A substitutional Cu impurity at the Pt site (CuPt) in filled skutterudite BaPt4Ge12 (1 of 8 replaced) was studied in r²SCAN, where its density of states within about 0.4 eV of the Fermi energy equals 0.463 states/eV per atom.
Within r²SCAN, a (001)-oriented zirconium disulphide surface [No. 227] (t_film = 5.1 Å) is found to have an ionisation energy of 6.25 eV. Experimentally, ZrS2 (P-3m1) has an ionisation energy of 6.9 eV (single crystal, (001) face, photoemission threshold).